First-principles data

* RaSrBr4 (space group R-3m), (0001) biaxial strain, ε∥ = +3%, ε⊥ = 0: PBEsol (remark: without LO-TO splitting) highest zone-center phonon frequency 109 cm-1
* MgCuAl (space group P-62m): r²SCAN formation energy -0.1 eV/atom
* Cd3HgBi4As4 (space group P3m1): r²SCAN density of states within about 0.4 eV of the Fermi level 0.354 states/eV per atom, highest zone-centre vibration of the computed cell 155.8 cm⁻¹, energy of mixing from HgBiAs and CdBiAs in the P3m1 structure 4.314 meV/atom
* SrS2 (space group C2/c): PBEsol theoretical band gap 1.3 eV; vs experimental value: SrS2 (C2/c): band gap = 2.47 eV (nanostructure, diffuse reflectance)
* Sn3Ge3Si2 (space group Pmm2): PET-OMat-S (machine-learned potential) elastic Debye temperature 279.3 K
* famatinite Cu3SbS4, -1% uniaxial strain parallel to [100]: SevenNet-l3i5 (machine-learned potential) (remark: without LO-TO splitting) highest zone-center phonon frequency 307 cm-1; vs experimental value: Cu3SbS4 (I-42m): highest zone-centre phonon = 344 cm⁻¹ (film, Raman)
* KAgC2 (space group P4/mmm): PBEsol (remark: without LO-TO splitting) highest zone-center phonon frequency 1979 cm-1; vs experimental value: highest zone-centre phonon = 1963 cm⁻¹ (Raman)
* cubic perovskite BaNbO3 (space group Pm-3m): r²SCAN+rVV10 density of states within about 0.4 eV of the Fermi level 0.253 states/eV per atom
* NbSn2PtSe8 (space group P2/m), cell parameters taken from NbSn2PtS8: r²SCAN+D3(BJ) density of states within about 0.4 eV of the Fermi level 0.304 states/eV per atom
* HfSnO4 (space group Cmmm), (001) plane strained biaxially by -4.5%: DD-r²SCANH theoretical smallest direct gap 5.407 eV
* KAg2Cu3P2 (space group R-3m): r²SCAN+rVV10 formation energy -0.1 eV/atom
* Ti3VC2As2 (space group P3m1): r²SCAN resistivity from phonons at 300 K (in the basal plane) 68.14 μΩ cm, resistivity from phonons at 300 K (along c) 67.37 μΩ cm, electron-phonon coupling constant λ 0.692, electrons' mean free path at 300 K 2.775 nm
* RbSbTe2 (space group R-3m): HLE17 theoretical band gap 1.1 eV
* ScNiC2 (space group P4/nmm): r²SCAN density 5.217 g/cm³, mean distance to the nearest neighbour 1.751 Å, lattice constant a 3.346 Å, lattice constant c 7.258 Å, mean distance from the Ni site to its 4 nearest neighbours 2.055 Å
* LaZnIn2 (space group P4/mmm): HISS theoretical band gap 0.0 eV
* CsInCl3 (space group R-3): r²SCAN+D3(BJ)-ATM highest zone-centre vibration of the computed cell 260.6 cm⁻¹
* Ta4Mo3Pt (space group Pmmm): r²SCAN density 15.07 g/cm³, mean distance to the nearest neighbour 2.746 Å, lattice constant a 3.258 Å, lattice constant b 4.537 Å, lattice constant c 8.994 Å, mean distance from Ta to its 8 nearest neighbours 2.785 Å
* CuHg2ScTe4 (space group Cm): r²SCAN mean distance from the Sc site to its 4 nearest neighbours 2.820 Å
* Al3PAs2 (space group P3m1): LAK hole mass (harmonic mean over directions) 0.390 m_e
* RhAuCuZn (space group Pmmm): rev-vdW-DF2 formation energy -0.2 eV/atom
* InAlS3 (space group R3c): PET-OMat-S (machine-learned potential) shear modulus (Hill average) 34.67 GPa, Young's modulus (Hill average) 90.81 GPa, elastic constant C11 138.1 GPa, elastic constant C12 65.83 GPa, elastic constant C13 46.13 GPa, elastic constant C33 126.3 GPa
* TiIn3 (space group I4/mmm): BEEF-vdW density of states within about 0.2 eV of the Fermi level 0.582 states/eV per atom, mean Fermi velocity 4.036 10⁵ m/s
* In3AlGaSb5 (space group Cm): PBEsol formation energy -0.1 eV/atom
* CoNiGeSi3 (space group R3m), +1.6% uniaxial strain parallel to [0001]: HSE06 theoretical band gap 0.0 eV